We ran r2SCAN+rVV10 on YHI2 (space group R3m) and found that its volume is 27 Å³ per atom.

When C10H14MgN4O8 (P-1) is measured, the volume is 9.69 Å³/atom (293 K, diffraction). We ran r2SCAN+rVV10 on C10H14MgN4O8 (space group P-1) and found that its volume is 9 Å³ per atom.

We ran r2SCAN+rVV10 on Pb2TeI2 (space group P-3m1) and found that its volume is 39 Å³ per atom.

We ran r2SCAN on YAg2F6 (space group C2/m) and found that its volume is 16 Å³ per atom.

We ran r2SCAN on KAsClF3 (space group P-1) and found that its volume is 19 Å³ per atom.

We ran r2SCAN on CaRh6Ge3Si (space group P-6m2) and found that its volume is 15 Å³ per atom.

When Rb2U2ZrSe6 (space group C2/m) is calculated with r2SCAN+rVV10, the volume is 32 Å³ per atom.

We ran r2SCAN on Li6Sb2S7 (space group C2/m) and found that its volume is 19 Å³ per atom.

When ZrIn2 (space group I41/amd) is calculated with r2SCAN, the volume is 22 Å³ per atom.

We ran r2SCAN+rVV10 on CdH2I5 (space group P1) and found that its volume is 39 Å³ per atom.

We ran r2SCAN+rVV10 on Cs2AgIrCl6 (space group Fm-3m) and found that its volume is 26 Å³ per atom.

When Ca2VO3 (space group Immm) is calculated with r2SCAN+U, the volume is 12 Å³ per atom.

We ran r2SCAN on Y4FeGa6Ge6 (space group Im-3m) and found that its volume is 19 Å³ per atom.

When Ba2CoIr (space group R3m) is calculated with r2SCAN+rVV10, the volume is 33 Å³ per atom.

When TlFeF4 (space group C2/c) is calculated with r2SCAN+U, the volume is 15 Å³ per atom.

We ran r2SCAN on Au7Zn2Al2 (space group Imm2) and found that its volume is 17 Å³ per atom.

When ScZnIn2 (space group P4/mmm) is calculated with r2SCAN, the volume is 20 Å³ per atom.

When BaNiGa2 (space group Cmcm) is calculated with r2SCAN, the volume is 22 Å³ per atom.

We ran r2SCAN on Cs3Y(BO3)2 (space group P-3m1) and found that its volume is 18 Å³ per atom.

In experiments on MnS (F-43m), the volume is 21.95 Å³/atom (diffraction). When MnS (space group Amm2) is calculated with r2SCAN, the volume is 21 Å³ per atom.

When Y4PSe3 (space group I4/mmm) is calculated with r2SCAN, the volume is 24 Å³ per atom.

We ran r2SCAN on La5Al2As (space group I4/mcm) and found that its volume is 30 Å³ per atom.

When Co2NiGa2 (space group Cmcm) is calculated with r2SCAN, the volume is 12 Å³ per atom.

We ran r2SCAN on BaYF5 (space group P4/mmm) and found that its volume is 14 Å³ per atom.

When Sc4SnSbTe2 (space group P2/m) is calculated with r2SCAN+rVV10, the volume is 25 Å³ per atom.

When La2YRh4As3 (space group P-4m2) is calculated with r2SCAN, the volume is 20 Å³ per atom.

When LaYPt (space group P4/nmm) is calculated with r2SCAN, the volume is 28 Å³ per atom.

We ran r2SCAN on Ac2InSbO7 (space group Imma) and found that its volume is 15 Å³ per atom.

When Rb2NaTlAs2 (space group Ibam) is calculated with r2SCAN+rVV10, the volume is 31 Å³ per atom.

When CaCo6P4 (space group P-6m2) is calculated with r2SCAN, the volume is 12 Å³ per atom.

We ran r2SCAN+U+rVV10 on Co(O2)F2 (space group P2/c) and found that its volume is 14 Å³ per atom.

We ran r2SCAN on Y2O2S (space group P63/mmc) and found that its volume is 17 Å³ per atom.